rocksalt TiC (space group Fm-3m) (at 12 GPa) was studied in GGA-PBEsol (remark: without LO-TO splitting), where its highest optical phonon frequency at Γ equals 582 cm⁻¹.
Within PET-MAD-S 1.6 (machine-learned potential), AlNbC (space group P4/nmm) (remark: without LO-TO splitting) is found to have a highest optical phonon frequency at Γ of 733 cm⁻¹.
Within PET-OMAD-S (machine-learned potential), CsCl-type BePd (remark: without LO-TO splitting) is found to have a highest optical phonon frequency at Γ of 381 cm⁻¹.
CoRuSi2 (space group P4/mmm) was studied in GGA-PBEsol (remark: without LO-TO splitting), where its highest optical phonon frequency at Γ equals 467 cm⁻¹.
Experimentally, unstrained Al4C3 (R-3m) has a highest zone-centre phonon of 864.4 cm⁻¹ (powder, Raman). rhombohedral Al4C3 (space group R-3m) ((0001) plane strained biaxially by -1%) was studied in GGA-PBEsol (remark: without LO-TO splitting), where its highest optical phonon frequency at Γ equals 858 cm⁻¹.
Within BLYP, rocksalt YSb (space group Fm-3m) (remark: without LO-TO splitting) is found to have a highest optical phonon frequency at Γ of 139 cm⁻¹.
Within GGA-PBEsol, BeZn2S3 (space group P3m1) (+1% biaxial strain in the (10-10) plane) (remark: without LO-TO splitting) is found to have a highest optical phonon frequency at Γ of 575 cm⁻¹.
Within vdW-DF-cx, TlLiGe (space group F-43m) (remark: without LO-TO splitting) is found to have a highest optical phonon frequency at Γ of 239 cm⁻¹.
Within GGA-PBE, HfTaC2 (space group P-3m1) (remark: without LO-TO splitting) is found to have a highest optical phonon frequency at Γ of 629 cm⁻¹.
In2PtLi (space group Fm-3m) was studied in PET-OMAD-S (machine-learned potential) (remark: without LO-TO splitting), where its highest optical phonon frequency at Γ equals 302 cm⁻¹.
Within PET-MAD-S 1.6 (machine-learned potential), rocksalt HfC (space group Fm-3m) (at 16 GPa) (remark: without LO-TO splitting) is found to have a highest optical phonon frequency at Γ of 472 cm⁻¹.
Within GGA-PBEsol, YInSc2N4 (space group Cmmm) (remark: without LO-TO splitting) is found to have a highest optical phonon frequency at Γ of 623 cm⁻¹.
Experimentally, unstrained GaP (zinc blende, F-43m) has a highest zone-centre phonon of 367 cm⁻¹ (Raman spectroscopy). Within GGA-PBEsol, GaP ((111) plane strained biaxially by -2%) (remark: without LO-TO splitting) is found to have a highest optical phonon frequency at Γ of 373 cm⁻¹.
Experimentally, TiPbO3 (P4mm) has a highest zone-centre phonon of 626.8 cm⁻¹ (tetragonal perovskite, ceramic, 300 K, unpolarised Raman). Within GGA-PBEsol, tetragonal TiPbO3 (space group P4mm) (remark: without LO-TO splitting) is found to have a highest optical phonon frequency at Γ of 679 cm⁻¹.
ordered Cd0.5Zn0.5S (space group R3m) was studied in PET-MAD-S 1.6 (machine-learned potential) (remark: without LO-TO splitting), where its highest optical phonon frequency at Γ equals 329 cm⁻¹.
rocksalt LaTe ((111) plane strained biaxially by -4.5%) was studied in DFT-LDA (remark: without LO-TO splitting), where its highest optical phonon frequency at Γ equals 172 cm⁻¹.
Within GGA-PBEsol, matlockite (PbFCl) (space group P4/nmm) (remark: without LO-TO splitting) is found to have a highest optical phonon frequency at Γ of 288 cm⁻¹.
Within DFT-LDA, MoRuTi2 (space group P4/mmm) (remark: without LO-TO splitting) is found to have a highest optical phonon frequency at Γ of 338 cm⁻¹.
In3Lu (space group Pm-3m) was studied in GGA-PBEsol (remark: without LO-TO splitting), where its highest optical phonon frequency at Γ equals 144 cm⁻¹.
Within GGA-PBEsol, Cu2TaTi (space group P4/mmm) (remark: without LO-TO splitting) is found to have a highest optical phonon frequency at Γ of 222 cm⁻¹.
ZrTaC2 (space group P4/mmm) was studied in GGA-PBEsol (remark: without LO-TO splitting), where its highest optical phonon frequency at Γ equals 640 cm⁻¹.
rocksalt TaC (space group Fm-3m) ((001) plane strained biaxially by +0.5%) was studied in r2SCAN meta-GGA (remark: without LO-TO splitting), where its highest optical phonon frequency at Γ equals 546 cm⁻¹.
Al2IrRh (space group P4/mmm) was studied in r2SCAN meta-GGA (remark: without LO-TO splitting), where its highest optical phonon frequency at Γ equals 430 cm⁻¹.
inverse perovskite Ca3NTl was studied in GGA-PBEsol (remark: without LO-TO splitting), where its highest optical phonon frequency at Γ equals 283 cm⁻¹.